Nb$_{2}$Se$_{3}$ (P2$_{1}$/m, No. 11), -2.4% [100] uniaxial strain | GFN1-xTB (tight binding) | density of states within about 0.2 eV of the Fermi level 0.946 states/eV per atom | energy relative to the unstrained cell 3.769 meV/atom | uniaxial stress, positive in tension -2.785 GPa
monoclinic Li2ScTaTe4 (P2/m, monoclinic) | PET-OMAD-S (machine-learned potential) (remark: without LO-TO splitting) | highest zone-center phonon frequency 297 cm⁻¹
Si$_{6}$GeC$_{5}$ (P31m, No. 157), +3% [11$\bar{2}$0] uniaxial strain | PET-MAD-S 1.6+D3(BJ) (machine-learned potential) | energy relative to the unstrained cell 11.75 meV/atom | uniaxial stress, positive in tension 10.67 GPa
Ba$_{2}$ZrSnO$_{6}$ (P4/mmm, No. 123) | vdW-DF-C09 (remark: doubtful) | hole mass (harmonic mean over directions) 1.157 m_e
ordered Ta$_{0.5}$Nb$_{0.5}$N (Pmmn, No. 59), 2.5 GPa | optB88-vdW | density of states within about 0.2 eV of the Fermi level 0.425 states/eV per atom
silica (SiO$_{2}$) (P6$_{3}$22, No. 182) | r2SCAN | theoretical band gap 6.18 eV [experiment: SiO2 (phase not stated): band gap = 9.0 eV (indirect)]
Hf$_{2}$CN (C2/m, No. 12) | PET-OMAD-S (machine-learned potential) | formation energy -1.55 eV per atom
NbWS$_{3}$Se (P3m1, No. 156), (0001)-plane biaxial strain: -2.4% | GFN1-xTB (tight binding) | density of states within about 0.2 eV of the Fermi level 0.741 states/eV per atom | energy relative to the unstrained cell 11.32 meV/atom | mean in-plane stress, positive in tension -4.771 GPa
CaF2-type cobalt disilicide, (001) plane strained biaxially by +1.6%, remaining dimensions unchanged | vdW-DF2 (remark: without LO-TO splitting) | highest zone-center phonon frequency 270 cm⁻¹
ScIn$_{2}$AlN$_{4}$ (Cm, No. 8) | PBE+D2 | theoretical smallest direct gap 1.267 eV
vanadium(V) oxide (V$_{2}$O$_{5}$) (I4/mmm, No. 139) | PET-OMat-S (machine-learned potential) | volume 16.0 Å³ per atom [experiment: V2O5 (Pmmn): volume = 12.65 Å³/atom (diffraction)]
zinc-blende ZnS (F$\bar{4}$3m, No. 216) | PBE | static dielectric constant 9.4 [experiment: static permittivity = 8.3 (β)]
KCrSe$_{2}$ (R3m, No. 160) | PBEsol | density 4.540 g/cm³ | mean distance to the nearest neighbour 2.707 Å | lattice constant a 3.779 Å | lattice constant c 22.09 Å | mean distance from the Cr site to its 6 nearest neighbours 2.544 Å
Sn$_{2}$CGe (R3m, No. 160) | PBE+D3 | volume 20.5 Å³ per atom
CuZnO2 (R-3m) | SevenNet-l3i5 (machine-learned potential) (remark: without LO-TO splitting) | highest zone-center phonon frequency 435 cm⁻¹
gallium telluride (GaTe), nanosheet | MACE-MPA-0+D3(BJ) (machine-learned potential) | mean in-plane Young's modulus of the sheet 53.10 N/m
InAlO$_{3}$ (R32, No. 155) | PBE | theoretical band gap 2.54 eV
magnesium metasilicate (MgSiO$_{3}$) (R32, No. 155), -2.4% [1$\bar{1}$00] uniaxial strain | PBE | theoretical smallest direct gap 5.082 eV [experiment: unstrained MgSiO3 (enstatite, Pbca): band gap = 8.8 eV (300 K, normal-incidence specular reflectance)]
MnFe$_{2}$Si (Fm$\bar{3}$m, No. 225), +2% [111] uniaxial strain | PBEsol | volume 10.6 Å³ per atom [experiment: unstrained MnFe2Si (Fm-3m): volume = 10.92 Å³/atom (diffraction)]
PZO (PbZrO$_{3}$) (Amm2, No. 38), (010)-plane biaxial strain: +1.6% | HSE06@PBE | theoretical band gap 3.74 eV
wurtzite gallium arsenide (P6$_{3}$mc, No. 186), (0001) plane strained biaxially by +1.5%, remaining dimensions unchanged | RPBE | theoretical band gap 0.00 eV [experiment: unstrained GaAs (F-43m): band gap = 1.43 eV (bulk)]
Al3PAs2 (I-4m2) | r2SCAN0 | theoretical band gap 3.02 eV
ordered Mg$_{0.5}$Zn$_{0.5}$O (R$\bar{3}$m, No. 166), -2.25% strain along the [0001] axis, no transverse cell relaxation | PBE+U+D3(BJ)-ATM | energy relative to the unstrained cell 4.977 meV/atom | uniaxial stress, positive in tension -7.330 GPa
ordered InP$_{0.5}$Sb$_{0.5}$ (R3m, No. 160), (11$\bar{2}$0)-plane biaxial strain: +1.6% | PBEsol | density of states within about 0.2 eV of the Fermi level 0.059 states/eV per atom | energy relative to the unstrained cell 4.549 meV/atom | mean in-plane stress, positive in tension 1.514 GPa
ordered Ta$_{0.25}$Nb$_{0.75}$W (Cmmm, No. 65) | PW91 | density of states within about 0.2 eV of the Fermi level 0.697 states/eV per atom
ordered Si$_{0.25}$Ge$_{0.75}$ (P$\bar{6}$m2, No. 187), +2% [1$\bar{1}$00] uniaxial strain | SCAN | energy relative to the unstrained cell 3.956 meV/atom | uniaxial stress, positive in tension 2.910 GPa
NaSb$_{2}$ (Fd$\bar{3}$m, No. 227) | PET-OMAD-S (machine-learned potential) | shear modulus (Hill average) 11.64 GPa | Young's modulus (Hill average) 31.75 GPa | elastic constant C11 47.54 GPa | elastic constant C12 34.42 GPa | elastic constant C44 17.09 GPa | Poisson's ratio (Hill average) 0.364
TiRu$_{3}$Al$_{2}$ (P$\bar{3}$m1, No. 164) | PBE+SOC | theoretical band gap 0.00 eV
thallium(I) bromide (TlBr), nanosheet, strained +0.8% along both in-plane axes | PBE | theoretical smallest direct gap 3.040 eV
BaAg$_{2}$S$_{2}$ (P$\bar{3}$m1, No. 164) | PBEsol | theoretical smallest direct gap 0.795 eV
Fe2RhCo (Cmcm), +3% biaxial strain in the (001) plane | PBE | lattice constant a 6.039 Å | lattice constant b 8.559 Å | lattice constant c 4.024 Å | density 8.733 g/cm³ | mean distance to the nearest neighbour 2.492 Å | shortest distance from Rh to its first shell of neighbours 2.566 Å
SnGe$_{2}$S$_{3}$ (I4/mmm, No. 139) | SevenNet-l3i5 (machine-learned potential) | formation energy -0.26 eV per atom